DFT results

| Formula | Symmetry | System | Functional | Remark | Result | experiment |
|---|---|---|---|---|---|---|
| HfRu<sub>2</sub>Sn | Fm-3m, No. 225 | with the lattice vectors of TiRu<sub>2</sub>Sn | r2SCAN+SOC | - | DOS within ~0.2 eV of E<sub>F</sub> 0.083 states/eV per atom | - |
| Ra<sub>2</sub>AsI | R-3m, No. 166 | -1% uniaxial strain parallel to [11-20] | PBEsol | doubtful | low-frequency dielectric constant 13.7 | - |
| Al<sub>6</sub>P<sub>5</sub>As | P-4m2, No. 115 | -1.6% uniaxial strain parallel to [001] | PBEsol | - | strain energy E<sub>s</sub> 1.326 meV/atom; uniaxial stress (+ tensile, − compressive) -1.226 GPa | - |
| Be<sub>2</sub>ZnCd<sub>3</sub>Te<sub>6</sub> | P1, No. 1 | - | HISS | - | reciprocal of the direction-averaged inverse hole effective mass 0.339 mₑ; Voigt–Reuss–Hill shear modulus 24.30 GPa; modulus of elasticity (Hill average) 62.70 GPa; highest zone-center phonon frequency of the computed cell 457.1 cm-1; E<sub>mix</sub> (ref. BeCd<sub>2</sub>Te<sub>3</sub> and BeZn<sub>2</sub>Te<sub>3</sub>, both Cc) 4.321 meV/atom; VRH Poisson's ratio 0.290 | - |
| Pd<sub>2</sub>SSe | P-4m2, No. 115 | - | PET-OMAD-S (machine-learned potential) | - | elastic modulus C<sub>44</sub> 8.02 GPa; VRH Poisson's ratio 0.435; polycrystalline longitudinal sound velocity 4.004 km s⁻¹; shear sound speed (polycrystalline) 1.355 km s⁻¹; Debye temperature from elastic wave velocities 169.7 K | - |
| SrAl<sub>2</sub>S<sub>2</sub>Se<sub>2</sub> | Cccm, No. 66 | - | PBEsol+D3(BJ) | - | reciprocal of the direction-averaged inverse hole effective mass 0.754 mₑ | - |
| Ge<sub>5</sub>S<sub>4</sub>Te | I-4m2, No. 119 | - | PBEsol | - | mean atomic volume 21.2 Å^3/atom | - |
| KY<sub>2</sub>NbO<sub>6</sub> | R3, No. 146 | - | MACE-MPA-0 (machine-learned potential) | - | Voigt–Reuss–Hill shear modulus 44.75 GPa; modulus of elasticity (Hill average) 116.7 GPa; elastic modulus C<sub>11</sub> 183.9 GPa; elastic modulus C<sub>12</sub> 89.88 GPa; elastic modulus C<sub>13</sub> 54.40 GPa; elastic modulus C<sub>33</sub> 144.0 GPa | - |
| alpha-Bi<sub>2</sub>SeO<sub>5</sub> | - | (001) plane strained biaxially by +3% | rVV10 | - | mean atomic volume 17.1 Å^3/atom | unstrained Bi2SeO5 (Aem2): volume = 15.91 Å³/atom (293 K, diffraction) |
| In<sub>4</sub>AlN<sub>5</sub> | Imm2, No. 44 | - | PBEsol | - | ΔH<sub>f</sub> -0.25 eV atom⁻¹ | - |
| RbScSe<sub>2</sub> | R-3m, No. 166 | - | r²SCAN | - | highest zone-center phonon frequency of the computed cell 273.9 cm-1 | - |
| LaIr<sub>2</sub>B<sub>2</sub>N | I4/mmm, No. 139 | - | HSE03 | - | bulk modulus B<sub>0</sub> 246 GPa | - |
| TaTiMn4 | F-43m | - | mBEEF | doubtful | mean atomic volume 13.0 Å^3/atom | - |
| Ru<sub>2</sub>Ga<sub>2</sub>Ge | P-3m1, No. 164 | - | PBEsol | - | ΔH<sub>f</sub> -0.22 eV atom⁻¹ | - |
| Mg3HgSSe3 | Amm2 | - | SG4 | - | reciprocal of the direction-averaged inverse hole effective mass 0.374 mₑ; Voigt–Reuss–Hill shear modulus 14.59 GPa; modulus of elasticity (Hill average) 39.95 GPa; highest zone-center phonon frequency of the computed cell 329.4 cm-1; VRH Poisson's ratio 0.369; polycrystalline longitudinal sound velocity 4.008 km s⁻¹ | - |
| Ba2NiGe | R3m | - | PET-OMat-S (machine-learned potential) | - | mean atomic volume 37.3 Å^3/atom | - |